First-principles data

When Mn3IrH (Pmm2, orthorhombic) is calculated with r2SCAN, the average volume per atom is 11.8 Å3/atom. When Au6IBr3 (Cmcm, orthorhombic) is calculated with r2SCAN, the average volume per atom is 29.0 Å3/atom. When LaAuGe (P63mc, hexagonal) is calculated with r2SCAN, the average volume per atom is 23.9 Å3/atom. When it is measured, the volume is 23.45 Å³/atom (diffraction). We ran r²SCAN+rVV10 on MoTe2 (P31m, trigonal) and found that its average volume per atom is 26.0 Å3/atom. When MoTe2 (P63/mmc) is measured, the volume is 24.96 Å³/atom (diffraction).